When unstrained MoN (P63mc) is measured, the volume is 10.01 Å³/atom (diffraction). PET-OMat-S (machine-learned potential) gives molybdenum mononitride (space group P6_3/mmc, hexagonal) (biaxially strained by -1.6% in the (0001) plane) a V/N of 9.9 Å³ per atom.

DFT-PBE gives Ba3TaTi2O9 (space group P4/mmm, tetragonal) (uniaxially strained by -4.5% along [100]) a unit cell dimension c of 12.48 Å, a crystal density of 6.935 g/cm3, an average nearest-neighbor distance of 2.146 Å, a minimum distance from O to its nearest neighbors of 1.942 Å, a longest O bond length in the first coordination shell of 2.235 Å and a mean strain normal to the load axis of 1.309 %.

PW91 predicts that Pb2ZrHfO6 (space group P4mm, tetragonal) has a harmonic mean of the directional hole effective masses of 0.575 m_0.

DFT-r2SCAN predicts that In3Al3N4As2 (space group P3m1, trigonal) has a unit-cell parameter a of 3.622 Å, a unit cell dimension c of 17.73 Å, a crystal density of 5.203 g/cm3 and an average nearest-neighbor distance of 2.112 Å.